Computed values

FeNi4S4 (101) surface in I-42m by r²SCAN → E_surf 0.64 J m-2
Mn3Pd7 in Cmmm by r²SCAN → modulus of rigidity 56 GPa, Young modulus 151 GPa
Ca8Ge7MoO24 in P-1 by r²SCANh (remark: the magnetic order is undecided) → maximum on-site magnetic moment 1.03 μ_B, net magnetization 0.06 T, min(E_non-FM) − EFM 0.0 meV per magnetic atom
tetragonal GeS2 in I-42d by r²SCAN+rVV10 → ΔEf -0.40 eV atom⁻¹ [lab value: GeS2 (P21/c): formation enthalpy -125 kJ/mol (at 298 K, by fluorine bomb calorimetry)]
Zr5HfC5 in Cm by r²SCAN → net spin moment 0.00 μ_B/atom
FeMg14SrSi8O32 in P-1 by r²SCAN+U → crystal density 3.39 g/cc, E_hull (compound itself excluded from the hull) 39 meV per atom
CsSm2CuSe4 in Cmcm, gap: HSE06, wavelength: 589, thickness: 500 by an independent-particle absorption spectrum (r²SCAN, shifted to HSE06's gap) (remark: 4f levels left out) → calculated blueshift of the optical absorption onset from the electronic band gap 1.23 eV, real refractive index (589 nm) 2.72, double refraction for 589 nm light 0.214
SrBiO5N (010) surface in Cmcm by r²SCAN → E_surf 0.47 J m-2
Pt6MnHf in Fm-3m by r²SCAN → maximum on-site magnetic moment 4.23 μ_B, net magnetization 0.00 T, Fermi-level spin polarization magnitude 0.00 %, min(E_non-FM) − EFM -73 meV per magnetic atom
La4Bi2O9 in P1, interstitial O by the study of a defect (r²SCAN, against HSE06's band edges) → defect formation energy at mid-gap under the most favorable growth conditions -1.13 eV, interstitial E_f at EF = Eg/2 (elemental chemical potential) -2.25 eV
BeZnGe2N4 (100) surface in Pc by band alignment in G0W0 (on r²SCAN's bands) (remark: from the mean of two faces 0.6 eV apart) → G0W0 ionization potential of the most stable surface 7.38 eV, EA (G0W0) 3.04 eV
Li4Ge5O12 in P-1 by HSE06 → calculated minimum vertical gap between the valence and conduction bands 5.14 eV
Ba4H6O (21-30) surface in P6_3mc by r²SCAN → E_surf 0.36 J m-2
Hg27TeS26 in F-43m by HSEsol → ΔEf -0.26 eV atom⁻¹
Bi3Mn2O6Cl in P2/c by r²SCAN+U+rVV10 → modulus of rigidity 16 GPa, Young modulus 42 GPa
TaNb2O6 in P21/c by HSE06 → calculated Eg 0.63 eV
TiZrC in C2/m by r²SCAN → crystal density 5.48 g/cc, E_hull (compound itself excluded from the hull) 49 meV per atom, cohesive energy 6.69 eV atom⁻¹, electronic DOS g(EF) 0.65 per eV per atom
ZrLa2O5 in C2/c, spin-restricted by r²SCAN → crystal density 6.08 g/cc, cohesive energy 7.18 eV atom⁻¹
rock salt TiC in Fm-3m, spin-restricted by r²SCAN+rVV10 → ΔEf -1.01 eV atom⁻¹ [lab value: TiC (NaCl type, Fm-3m): formation enthalpy -0.959 eV/atom (298 K)]
Li2CaGeO4 in I-42m by HSE06 → calculated Eg 6.21 eV
MoSr3N4 in C2/c by r²SCAN → ΔEf -1.12 eV atom⁻¹
anti-ThCr2Si2-type BiLa2O2 by r²SCAN+rVV10 → modulus of rigidity 34 GPa, Young modulus 87 GPa
perovskite FeSrO3 by r²SCAN+rVV10 → maximum on-site magnetic moment 3.15 μ_B, net magnetization 0.81 T, Fermi-level spin polarization magnitude 6 %, min(E_non-FM) − EFM 8 meV per magnetic atom [lab value: ordered moment 2.7 μB (cubic perovskite, for Fe, 77 K, stoichiometric, helical order), saturation moment per atom 0.7 μB (in a saturating field, 4 K, pulsed-field magnetization along [111])]
In24SbAs7O56 in C2 by r²SCAN → net spin moment 0.00 μ_B/atom
Ca3Zn2Ga in C2/c by r²SCAN → ΔEf -0.35 eV atom⁻¹
Sc2GaS in Cmcm by r²SCAN → ΔEf -1.42 eV atom⁻¹
Sn2CuSb3 in R3m by r²SCAN+rVV10 → modulus of rigidity 15 GPa, Young modulus 43 GPa
SnHgK2Se4 in I-42m by HSE06+D3 → cell volume per atom 26.7 A^3/atom [lab value: volume 28.27 Å³/atom (diffraction)]
SnHg3Mg4Si8P16 in I-4 by r²SCANh → net spin moment 0.00 μ_B/atom
sigma-phase Rh4Ta11 by r²SCAN → ΔEf -0.36 eV atom⁻¹
Nb4CaO8 in Cm, neutral vacant O site by r²SCAN → M_tot(with vacancy) − M_tot(pristine) 0.72 μ_B
Mg3CaO4 (010) surface in Cmmm by r²SCAN → E_surf 0.91 J m-2